Calculated properties

Compound; Symmetry; Case; lab value; Theory; Remark; Result
MgCdZnS3; R3m; under uniaxial strain of +2% in the [11-20] direction, other dimensions fixed; -; GGA-PBEsol; -; "elastic strain energy 2.461 meV/atom; uniaxial normal stress (compression negative) 1.762 GPa"
KAuSe; Cmcm; -; volume = 29.27 Å³/atom (diffraction); GGA-PBEsol; -; mean atomic volume 29.2 Å³ per atom
V2Pd; P4/nmm; at 4 GPa; -; HSE06; "doubtful: the k-mesh, or the interpolation on it, may be too coarse; without LO-TO splitting"; highest phonon wavenumber at q = 0 (without LO–TO splitting) 362 cm-1
GaAl3As2BiSb; Cm; -; -; HSE06; -; mean atomic volume 26.6 Å³ per atom
wurtzite boron nitride; -; -; BN (F-43m): volume = 5.91 Å³/atom (diffraction); GGA-PBEsol; -; mean atomic volume 5.9 Å³ per atom
Mg2Hg2ZnS5; R3m; -; -; r²SCAN; -; electron effective mass 0.15 m_e
Al2NP; P3m1; -; -; PET-OMat-S (machine-learned potential); -; enthalpy of formation -0.71 eV/atom
Ca5B3O9F; Cm; uniaxial [010] strain of -1.5%; -; r²SCAN; without LO-TO splitting; highest phonon wavenumber at q = 0 (without LO–TO splitting) 1349 cm-1
ordered In0.25Ga0.75N; Amm2; (001) biaxial strain, ε = -1%; -; GGA-PBEsol; -; "elastic strain energy 1.942 meV/atom; mean biaxial stress (tension positive) -2.230 GPa"
In5Al3N8; Cm; -; -; GGA-PBEsol; without LO-TO splitting; highest phonon wavenumber at q = 0 (without LO–TO splitting) 714 cm-1
Mo3Rh; Pm-3n; -; -; SevenNet-0 (machine-learned potential); -; enthalpy of formation -0.16 eV/atom
Ga5N4P; R3m; -; -; r²SCAN+SOC; -; calculated band-gap energy 0.00 eV
Hf2NbRh6Zn3; Immm; -; -; SOGGA11; -; enthalpy of formation -0.74 eV/atom
epsilon-indium monoselenide; P-6m2; under uniaxial strain of +2.4% in the [0001] direction, other dimensions fixed; unstrained InSe (P-6m2): highest zone-centre phonon = 226 cm⁻¹ (Raman scattering); r²SCAN+D3(BJ); without LO-TO splitting; highest phonon wavenumber at q = 0 (without LO–TO splitting) 227 cm-1
Si2CN4; Aea2; (001) biaxial strain, ε = -0.5%; -; r²SCAN; -; "elastic strain energy 0.852 meV/atom; mean biaxial stress (tension positive) -2.056 GPa"
ordered ZrS0.5Se0.5Te; P3m1; -; -; rVV10; -; "elastic stiffness c33 41.72 GPa; elastic stiffness c44 10.84 GPa; isotropic Poisson ratio (VRH) 0.250"
NiCu2In4; R-3m; -; -; HSE06; -; calculated band-gap energy 0.00 eV
Sc4MoAl3; I4/mmm; -; -; GGA-PBEsol; -; resistivity ρ at 300 K 33.7 μΩ·cm
CsGaS2; I4/mcm; -; -; HSE06+BSE; -; RI at 589 nm (incl. excitons) 2.331
Pd2AlSn3; Pn-3m; -; -; r²SCAN; -; enthalpy of formation -0.39 eV/atom
Mo2AuC; R3m; -; -; HSE06; -; enthalpy of formation 0.06 eV/atom
K3H2F; P-3m1; -; -; r²SCAN; -; enthalpy of formation -1.16 eV/atom
ZrIr2Pt; Cmmm; -; -; optB88-vdW; -; mean atomic volume 16.0 Å³ per atom
SrAg2S2; I41/amd; +2% uniaxial strain along [110], other dimensions held; -; HSE06; -; "calculated minimum direct energy gap 3.073 eV; elastic strain energy 1.437 meV/atom; uniaxial normal stress (compression negative) 0.929 GPa"